{"compound": "monoclinic ordered Hg0.5Cd0.5AsP", "space_group": "Pc, monoclinic", "method": "r²SCAN+rVV10", "shear modulus [GPa]": 26, "Young's modulus [GPa]": 67}
{"compound": "tetragonal In2Pd5Li2", "space_group": "P4/mmm, tetragonal", "method": "r²SCAN", "shear modulus [GPa]": 38, "Young's modulus [GPa]": 101}
{"compound": "triclinic V6Cu5Cs12O24", "space_group": "P-1, triclinic", "method": "r²SCAN+U", "shear modulus [GPa]": 9, "Young's modulus [GPa]": 23}
{"compound": "tetragonal IrOs11Si12", "space_group": "P4/mmm, tetragonal", "method": "r²SCAN", "shear modulus [GPa]": 157, "Young's modulus [GPa]": 403}
{"compound": "Ba4PtP2", "space_group": "I-42d", "method": "r²SCAN+rVV10", "shear modulus [GPa]": 20, "Young's modulus [GPa]": 51}
{"compound": "monoclinic HgSr2SbO6", "space_group": "C2/m, monoclinic", "method": "r²SCAN+rVV10", "shear modulus [GPa]": 35, "Young's modulus [GPa]": 95}
{"compound": "rhombohedral ordered GeSe0.75S0.25", "space_group": "R3m, rhombohedral", "method": "r²SCAN", "shear modulus [GPa]": 20, "Young's modulus [GPa]": 50}
{"compound": "orthorhombic indium(II) sulfide (InS)", "space_group": "Pbca, orthorhombic", "method": "r²SCAN", "shear modulus [GPa]": 18, "Young's modulus [GPa]": 42}
{"compound": "MgHgSn2P4", "space_group": "I-42m", "method": "r²SCAN+rVV10", "shear modulus [GPa]": 30, "Young's modulus [GPa]": 79}
{"compound": "orthorhombic Pt2PdTa", "space_group": "Pmmn, orthorhombic", "method": "r²SCAN", "shear modulus [GPa]": 97, "Young's modulus [GPa]": 259}
{"compound": "rhombohedral W3Ti2ScC6", "space_group": "R3m, rhombohedral", "method": "PBEsol", "shear modulus [GPa]": 210, "Young's modulus [GPa]": 516}
{"compound": "tetragonal YPS (Y2Si2O7)", "space_group": "P4_12_12, tetragonal", "method": "r²SCAN", "shear modulus [GPa]": 71, "Young's modulus [GPa]": 186, "observed": "Y2Si2O7 (C2/m): shear modulus = 65 GPa, Young's modulus = 170 GPa"}
{"compound": "tetragonal GaMg2AsN4", "space_group": "I-4, tetragonal", "method": "r²SCAN", "shear modulus [GPa]": 84, "Young's modulus [GPa]": 213}
{"compound": "cubic SnIrPa", "space_group": "F-43m, cubic", "method": "r²SCAN", "shear modulus [GPa]": 53, "Young's modulus [GPa]": 142}
{"compound": "C1b PtMnSb", "method": "r²SCAN", "shear modulus [GPa]": 35, "Young's modulus [GPa]": 96}
{"compound": "hexagonal Al3Ag2Pr", "space_group": "P6/mmm, hexagonal", "method": "PBEsol", "shear modulus [GPa]": 56, "Young's modulus [GPa]": 140}
{"compound": "triclinic Sn2GeOsS4", "space_group": "P1, triclinic", "method": "r²SCAN", "shear modulus [GPa]": 45, "Young's modulus [GPa]": 112}
{"compound": "monoclinic ordered MnGe0.25Si0.75", "space_group": "Pm, monoclinic", "method": "r²SCAN", "shear modulus [GPa]": 79, "Young's modulus [GPa]": 184}
{"compound": "monoclinic V2NbO6", "space_group": "Pc, monoclinic", "method": "r²SCAN+U", "shear modulus [GPa]": 96, "Young's modulus [GPa]": 248}
{"compound": "monoclinic HfBi2O4S", "space_group": "P2_1/c, monoclinic", "method": "r²SCAN+rVV10", "shear modulus [GPa]": 38, "Young's modulus [GPa]": 104}
{"compound": "MnFeSi2", "space_group": "P21", "method": "r²SCAN", "shear modulus [GPa]": 114, "Young's modulus [GPa]": 286}
{"compound": "tetragonal zinc carbodiimide (ZnCN2)", "space_group": "I-4m2, tetragonal", "method": "r²SCAN+rVV10", "shear modulus [GPa]": 17, "Young's modulus [GPa]": 48}
{"compound": "monoclinic NbCo3La5O13", "space_group": "P2_1, monoclinic", "method": "r²SCAN+U", "shear modulus [GPa]": 57, "Young's modulus [GPa]": 150}
{"compound": "hexagonal chromium(III) nitride (CrN)", "space_group": "P6_3/mmc, hexagonal", "method": "r²SCAN", "shear modulus [GPa]": 199, "Young's modulus [GPa]": 478, "observed": "CrN (Fm-3m): Young's modulus = 400 GPa (298 K)"}
{"compound": "orthorhombic ordered Ba0.5Sr1.5ScGaO5", "space_group": "Ama2, orthorhombic", "method": "r²SCAN", "shear modulus [GPa]": 49, "Young's modulus [GPa]": 127}
{"compound": "tetragonal BeZnS2", "space_group": "P-4m2, tetragonal", "method": "r²SCAN+rVV10", "shear modulus [GPa]": 49, "Young's modulus [GPa]": 124}
{"compound": "rhombohedral Al3PtNa2O6", "space_group": "R-3m, rhombohedral", "method": "r²SCAN", "shear modulus [GPa]": 109, "Young's modulus [GPa]": 271}
{"compound": "rock-salt MnN", "space_group": "Fm-3m", "method": "r²SCAN", "shear modulus [GPa]": 131, "Young's modulus [GPa]": 323}
{"compound": "tetragonal V3Zn2Pb2AgO12", "space_group": "I4_1/acd, tetragonal", "method": "r²SCAN+U", "shear modulus [GPa]": 39, "Young's modulus [GPa]": 105}
{"compound": "orthorhombic Nb2TiSbTe6", "space_group": "Fmm2, orthorhombic", "method": "r²SCAN", "shear modulus [GPa]": 65, "Young's modulus [GPa]": 157}
{"compound": "rhombohedral HgCaO2", "space_group": "R-3m, rhombohedral", "method": "r²SCAN", "shear modulus [GPa]": 17, "Young's modulus [GPa]": 47.4}
{"compound": "rhombohedral silicon dicarbide (SiC2)", "space_group": "R-3m, rhombohedral", "method": "r²SCAN", "shear modulus [GPa]": 25, "Young's modulus [GPa]": 66}